Crystal & Symmetry & Functional & ΔE$_f$ [eV atom⁻¹] & experiment \\
\hline
Ba8In2Ga & P-1 & DFT-PBEsol & -0.26 & - \\
rhombohedral Al1 B2 Lu1 O6 & R$\bar{3}$ & DFT-HSE06 & -3.02 & - \\
double perovskite Ca$_2$AlNbO$_6$ & - & DFT-r2SCAN & -3.29 & - \\
tetragonal Cu1 In5 S4 Se4 & P$\bar{4}$2m & r²SCAN+rVV10 & -0.66 & - \\
tetragonal MgZrBi intermetallic & P4/nmm & DFT-r2SCAN & -0.21 & - \\
cubic Li$_2$MgSi (lithium magnesium silicide) & P$\bar{4}$3m & DFT-HSE06 & -0.28 & - \\
trigonal Mg$_5$CdO$_6$ (magnesium cadmium oxide) & P$\bar{3}$m1 & DFT-r2SCAN & -2.65 & - \\
TiNb4C4 & I4/m & DFT-r2SCAN & -0.73 & - \\
alpha-magnesium sesquicarbide & - & DFT-r2SCAN & 0.06 & formation enthalpy = 79.5 kJ/mol (quoted from the NIST-JANAF tables) \\
tetragonal iron distannide & I4/mcm & DFT-r2SCAN & 0.12 & - \\
HfTeSe4 & P2/m & r²SCAN+rVV10 & -0.76 & - \\
monoclinic In$_6$Se$_7$ (indium selenide) & P2$_1$/m & r²SCAN+rVV10 & -0.65 & - \\
Ag2CdSiSe4 & I-42m & r²SCANh & -0.48 & - \\
Kurrol's salt (sodium metaphosphate) & P2$_1$/c & DFT-r2SCAN & -2.40 & NaPO3 (phase not stated): formation enthalpy = -288.6 kcal/mol (298 K) \\
Zr5O2N5 & C2/m & DFT-r2SCAN & -2.27 & - \\
monoclinic AgZnInTe$_3$ (silver zinc indium telluride) & Cm & DFT-HSE06 & -0.47 & - \\
rhombohedral molybdenum disulphide & - & r²SCAN+rVV10 & -0.99 & MoS2 (molybdenite, P63/mmc): formation enthalpy = -271.8 kJ/mol (298.15 K) \\
cubic ScCu$_4$Sn intermetallic & F$\bar{4}$3m & DFT-r2SCAN & -0.20 & - \\
orthorhombic O7 Se1 Te2 & Pmn2$_1$ & DFT-r2SCAN & -0.89 & - \\
rhombohedral Sr$_3$CoIrO$_6$ (strontium cobalt iridium oxide) & R$\bar{3}$c & DFT-r2SCAN & -2.19 & - \\
tetragonal yttrium tantalate & I4$_1$/amd & r²SCAN+rVV10 & -3.45 & YTaO4 (M' monoclinic, P2/c): formation enthalpy = -2067 kJ/mol (powder, 298 K, oxide melt solution calorimetry with literature oxide enthalpies) \\
monoclinic LiGd$_2$RuO$_6$ (lithium gadolinium ruthenium oxide) & P2$_1$/c & DFT-r2SCAN & -2.68 & - \\
hexagonal KScS$_2$ (potassium scandium sulfide) & P6$_3$/mmc & r²SCAN+rVV10 & -2.06 & - \\
Ga(NH3)2F3 & C2/m & r²SCAN+D4 & -1.31 & - \\
hexagonal WRu$_3$ intermetallic & P6$_3$/mmc & vdW-DF-cx & -0.06 & - \\
monoclinic LiCd$_2$InSe$_4$ (lithium cadmium indium selenide) & Cm & DFT-r2SCAN & -0.89 & - \\
SrSn3S4 & Pm & r²SCAN+rVV10 & -0.98 & - \\
hexagonal PtAg intermetallic & P$\bar{6}$m2 & DFT-r2SCAN & -0.07 & - \\
DyTiSbO6 & P312 & DFT-HSE06 & -2.70 & - \\
rock-salt barium selenide & - & r²SCAN+rVV10 & -2.40 & formation enthalpy = -89 kcal/mol (298.15 K) \\
orthorhombic TiSn$_7$O$_{16}$ (titanium tin oxide) & Immm & DFT-HSE06 & -1.86 & - \\
monoclinic Ti$_5$Sn$_2$ intermetallic & C2/m & DFT-r2SCAN & -0.33 & - \\